Computed values

## scandium monogermanide [No. 63], +1.6% equibiaxial strain in (001)
PBEsol results
lowest zone-center optical phonon frequency (negative if imaginary): 108.5 cm^-1

## PbMg2I6 [No. 12]
r²SCAN+rVV10 results
E_form: -1.32 eV/atom

## ZrHf3CN3 [No. 123]
HISS results
V/N: 11.8 Å3/atom

## SnZr3H [No. 221]
r2SCAN results
V/N: 18.0 Å3/atom

## Al2GaP3 [No. 44]
PBEsol results
lowest zone-center optical phonon frequency (negative if imaginary): 112.2 cm^-1
average high-frequency dielectric constant: 9.036
isotropic average of the lattice thermal conductivity tensor at room temperature: 39.00 W/m-K
κl,avg (300 K, no isotope scattering): 39.86 W/m-K
orientationally averaged refractive index in the long-wavelength limit: 3.006

## gallium orthotantalate [No. 65]
LDA results
E_form: -2.76 eV/atom

## RuIn3 [P42/mnm], +2.4% shear strain between [001] and [110]
HSE06 results
calculated VBM–CBM gap: 0.56 eV

## Ba2MgSeO6 [Fm-3m]
PET-OMat-S (machine-learned potential) results
Voigt–Reuss–Hill shear modulus: 69.42 GPa
modulus of elasticity (Hill average): 174.8 GPa
C11: 176.8 GPa
C12: 93.24 GPa
C44: 97.59 GPa
Poisson's ratio (Voigt–Reuss–Hill average): 0.259

## Hf2Ti3ZrN6 [P-3m1]
HSE06 results
density of states N(E) averaged over approximately EF ± 0.4 eV: 0.323 states/eV per atom

## delafossite CoPdO2, under +3.6% shear between [11-20] and [0001]
r2SCAN results
⟨dNN⟩: 1.916 angstrom
shortest Co–neighbor distance in the first coordination shell: 1.888 angstrom
largest Co–ligand distance in the first coordination shell: 1.898 angstrom

## barium aluminum oxide [No. 88]
EV93 results
calculated VBM–CBM gap: 2.88 eV
lab value: BaAl2O4 (P63): optical gap = 6.5 eV (roughly, at 10 K, by ultraviolet excitation spectroscopy, on a powder)

## AlGa2N3 [No. 119], -0.75% equibiaxial strain in (110)
PBEsol results
lowest zone-center optical phonon frequency (negative if imaginary): 172.6 cm^-1
average high-frequency dielectric constant: 5.403
orientationally averaged refractive index in the long-wavelength limit: 2.325

## NbAg3SeTe3 [No. 160], at the lattice parameters of K3NbSeTe3
PBEsol results
remark: doubtful
average high-frequency dielectric constant: 8.161
orientationally averaged refractive index in the long-wavelength limit: 2.857

## HfIr [Pmma]
HSE06 results
remark: without LO-TO splitting
highest phonon wavenumber at q = 0 (without LO–TO splitting): 165 cm^-1

## Ga5PAsSb3 [R3m]
LDA results
V/N: 25.0 Å3/atom

## Ca2CuNiGe2 [P-4m2]
MS-B86bl results
E_form: -0.47 eV/atom